CdCuS<sub>2</sub> [P-4m2], pressurized to 2 GPa / RPBE / calculated band-gap energy 0.0 eV
ordered PbS<sub>0.5</sub>Se<sub>0.5</sub> [P4/mmm] / DFT (PBEsol) (remark: doubtful: the gap is so narrow that the bands may be crossed or inverted) / calculated band-gap energy 0.1 eV; vs expt.: PbS0.5Se0.5 (alloy, Fm-3m): band gap 0.33 eV (300 K)